r2SCAN predicts that Li2IrSi3 (P6_3/mmc, hexagonal) has an electron-phonon interaction constant λ_el-ph of 0.53, a proportion of the total e-ph coupling strength λ carried by the three lowest-lying branches of 17 %, a superconducting transition temperature of 2.3 K, a superconducting critical temperature T_c (anisotropic calculation) of 2.5 K, a critical temperature T_c estimated with McMillan's equation of 2.6 K and a Tc (Allen-Dynes) of 2.7 K. As measured, Li2IrSi3 (P63/mmc) has an electron–phonon coupling constant of 0.52 (polycrystal, by McMillan's formula, McMillan formula from Tc = 3.7 K and calorimetric Debye temperature). As measured, Li2IrSi3 (trigonal, P31c) has a superconducting temperature of 3.8 K (electrical resistivity).
r2SCAN predicts that SrMgIn3 (I-4m2, tetragonal) has an electron-phonon interaction constant λ_el-ph of 0.30, a proportion of the total e-ph coupling strength λ carried by the three lowest-lying branches of 47 %, a superconducting transition temperature of 0.00 K, a superconducting critical temperature T_c (anisotropic calculation) of 0.00 K, an electronic heat capacity coefficient renormalised by electron-phonon coupling of 3.5 mJ/(K² mol of formula units) and a sum of the spin-up and spin-down DOS at the Fermi energy of 0.23 per eV per atom.